[GGA-PBE] Bi2TeSSe, sheet: formation energy from the elements = -0.28 eV per atom
[GGA-PBEsol] Al2NAs (space group P-4m2): DOS near E_F (about ±0.4 eV) = 0.207 states/eV per atom
[DFT-LDA] silver tetrathioarsenate (space group P-43m) (remark: doubtful): DOS near E_F (about ±0.4 eV) = 0.178 states/eV per atom
[GGA-PBE] hcp Co (space group P63/mmc): DOS near E_F (about ±0.4 eV) = 0.892 states/eV per atom, spin polarization near the Fermi level = -58.16 %, maximum site-projected spin moment = 1.693 μ_B [experiment: ordered moment 1.71 μB (powder, for Co)]
[r2SCAN meta-GGA] AlTaTiC (space group P-3m1), neutral Ta monovacancy, 32-site supercell, all Δμ = 0 relative to the elemental phases (remark: doubtful: it includes the strain energy of another functional's geometry): formation energy = 3.87 eV
[r2SCAN meta-GGA] WGeSn(100) surface (space group C2/m), 13.0 Å slab: calculated energy gap = 0.00 eV
[GGA-PBEsol] ε-SnAg3(100) surface, 7.2 Å slab: vacuum work function = 4.50 eV
[GGA-PBEsol] HgCd2S2Se(11-20) surface (space group P3m1), 8.5 Å slab: electron affinity (EA) = 4.65 eV
[r2SCAN meta-GGA] SrBi3 (space group Pm-3m) (remark: doubtful): DOS near E_F (about ±0.2 eV) = 0.481 states/eV per atom, average band velocity magnitude at E_F = 9.514 10⁵ m/s
[GGA-PBEsol] Al2GaN3 (space group Cm), neutral Al monovacancy (site 4 of 4), 36-atom host supercell: average nearest-neighbor outward relaxation at the defect site = 0.203 Å, largest displacement magnitude among host-lattice atoms = 0.221 Å
[DFT-LDA] In2O2ClBr (space group Pmm2), sheet, 1-layer (remark: doubtful): valence band maximum below the vacuum level = 7.33 eV
[optB88-vdW] WRuIr2O8 (space group Cmmm), neutral W-on-Ir antisite, 24-atom cell: DOS near E_F (about ±0.4 eV) = 0.330 states/eV per atom
[DFT-LDA] BaCaAl4Ga4 (space group Cmmm) (remark: doubtful: it includes the strain energy of another functional's geometry): formation energy from the elements = -0.37 eV per atom
[r2SCAN meta-GGA] ZnHgCdTe3(010) surface (space group Imm2), 9.0 Å slab: valence band maximum below the vacuum level = 5.32 eV
[GGA-PBEsol] Ge4Si3C (space group Cm): minimum nearest-neighbour distance = 1.949 Å
[GGA-PBE] GeSi3(001) surface (space group C2/m), 13.4-Å-thick slab passivated with hydrogen: valence band maximum below the vacuum level = 4.74 eV
[GGA-PBEsol] GeSi9C2 (space group Pm): DOS near E_F (about ±0.4 eV) = 0.103 states/eV per atom
[GGA-PBE] disodium acetylide(110) surface (space group I41/acd), 7.1 Å slab: valence band maximum below the vacuum level = 4.92 eV
[GGA-PBEsol] B2 MoW(110) surface (space group Pm-3m), 4.4 Å slab: calculated energy gap = 0.00 eV
[PBE+D3(BJ)] rutile-type zinc(II) fluoride(110) surface, 10.2 Å slab (remark: doubtful: it includes the strain energy of another functional's geometry): surface formation energy = 0.59 J/m2
[PET-OMat-S (machine-learned potential)] BiCo2Zr2Sb (space group P-4m2): V/N = 19.5 Å³ per atom
[vdW-DF-C09] Cu3Se2 (space group P-421m), (100) surface, 12.5 Å film: DOS near E_F (about ±0.2 eV) = 0.694 states/eV per atom
[GGA-PBEsol] zinc tin trioxide (space group C2/m): conduction-band effective mass = 0.22 m_e
[SevenNet-l3i5 (machine-learned potential)] BiCuO3 (space group R-3c): formation energy from the elements = -0.75 eV per atom
[GGA-PBEsol] PdPt3Si4 (space group Pm), Fe substitutional on Pt (site 2 of 3), on 1 of 12 sublattice sites: DOS near E_F (about ±0.4 eV) = 0.255 states/eV per atom
[DFT-LDA] alpha-cristobalite SiO2 (space group P41212), neutral Si vacancy, 24-atom cell: average nearest-neighbor outward relaxation at the defect site = -0.253 Å, largest displacement magnitude among host-lattice atoms = 0.599 Å
[GGA-PBEsol] aluminium antimonide(100) surface (space group I-4m2), 21.7 Å slab: mean nearest-neighbour distance = 2.809 Å, slab thickness between the outermost nuclei = 19.50 Å, minimum nearest-neighbour distance = 2.800 Å
[PBE+D3(BJ)] indium(II) sulfide (space group P-6m2), sheet, 1-layer: electron affinity (EA) = 4.50 eV
[optB88-vdW] boron nitride (space group Fmm2), sheet, 2-layer slab: electron affinity (EA) = 2.01 eV [experiment: BN (cubic, F-43m): electron affinity -0.3 eV]
[GGA-PBEsol] rock-salt TiN (space group Fm-3m): DOS near E_F (about ±0.2 eV) = 0.419 states/eV per atom, average band velocity magnitude at E_F = 7.121 10⁵ m/s
[rev-vdW-DF2] Ge8S4TeSe3 (space group Cm): formation energy from the elements = -0.28 eV per atom
[rev-vdW-DF2] Ga2Al2PAs3 (space group P-4m2), Si substituting for Ga, under +0.5% of biaxial strain in the (001) plane (on the ordered crystal's own axes), 1 in 8: calculated max. energy gap near E_F = 1.141 eV, calculated energy gap between occupied and unoccupied states = 0.000 eV